First-principles data

crystal & space group & case & expt. & method & remark & calculated lowest direct bandgap [eV] \\
\hline
Na2Li2TeSe(11-20) surface & R3m & 11.8 Å thick film & - & PBEsol & - & 2.244 \\
3R-MoTe2 & R3m & sheet, 3 layers & MoTe2 (P63/mmc): smallest direct gap = 1.06 eV (roughly, as the A exciton's energy, at an unstated temperature, by spectroscopic ellipsometry, on exfoliated multilayer flakes) & LDA & - & 0.974 \\
AlCu2InO4(11-20) surface & P-3m1 & 7.8 Å thick film & - & HSEsol & - & 1.491 \\
Rh2O3 (dirhodium trioxide) & R-3c & - & Rh2O3 (III, Pbca): band gap = 1.2 eV & HSE06@PBE & - & 2.179 \\
Sn2S3Se & C2/m & - & - & TPSS & - & 1.199 \\
chalcopyrite zinc germanium diphosphide(1 1 0) surface & - & 7.8 Å thick film & bulk ZnGeP2 (chalcopyrite, I-42d): smallest direct gap = 2.37 eV (300 K, A transition, pseudodirect material) & PBE+D3 & - & 1.074 \\
YNbO4 (yttrium orthoniobate) & P21 & - & YNbO4 (monoclinic fergusonite, C2/c): band gap = 4.56 eV (powder, 300 K, diffuse reflectance) & HSE03 & - & 4.129 \\
WMo3SSe7 & Cm & - & - & PBE & - & 1.363 \\
rhombohedral Bi2Se3 & R-3m & - & band gap = 0.27 eV (tetradymite, 298 K) & HSE06@PBE & - & 0.509 \\
SnGe2SeTe2 & P3m1 & (11-20) surface, 4.2 Å film & - & LDA & - & 0.798 \\
TlBiSe2 & R-3m & (11-20) surface, 6.5 Å film & - & HSE03 & doubtful: the gap is so narrow that the bands may be crossed or inverted & 0.360 \\
HfTiO4 (hafnium titanate) & P21/m & (0 1 0)-oriented surface, 7.3 Å thick film & - & HSE06 & - & 5.130 \\
Cd4HgS5 & R3m & - & - & LDA & - & 0.247 \\
Sc3In2N5 & I4/mmm & (110) surface, 4.5 Å film & - & PBEsol & - & 0.655 \\
WS2 (tungsten(IV) sulfide) & P63/mmc & isolated sheet, thickness of 3 layers & bulk WS2 (P63/mmc): smallest direct gap = 1.98 eV (300 K, A exciton transition energy, exciton binding not added) & HSE06 & - & 2.350 \\
Li4AgCl5(1 0 0) surface & I4/mmm & 3.7 Å thick film & - & HSE06 & - & 4.786 \\
GaAl3AsSb3 & R3m & - & - & PBE & doubtful: the gap is so narrow that the bands may be crossed or inverted & 0.096 \\
Y2Si3N4O3 & P-421m & (100) surface, 7.6 Å film & - & WC & - & 1.437 \\
Sb2Te3 (diantimony tritelluride) & R-3m & isolated sheet, thickness of 2 layers & - & RPBE+D3 & - & 0.439 \\
zinc-blende cadmium monosulfide(1 1 0) surface & F-43m & 10.3 Å thick film & bulk CdS (cubic, F-43m): band gap = 2.41 eV & HSE06@PBE & - & 2.423 \\
CuPt-ordered InGaSb2(11-20) surface & R3m & 11.2 Å thick film & bulk Ga0.5In0.5Sb (alloy, F-43m): band gap = 0.43 eV & PBE0+D4 & - & 1.709 \\
SnGeO4(1 0 0) surface & Cmmm & 12.9 Å thick film & - & LDA & - & 0.809 \\
Ga3As2Sb(1 0 0) surface & Imm2 & 4.1 Å thick film & - & HSE06@PBE & - & 2.169 \\
TiO2 (titanium(IV) oxide) & - & (110) thin film, roughly 12 angstroms thick & - & HSEsol & - & 3.767 \\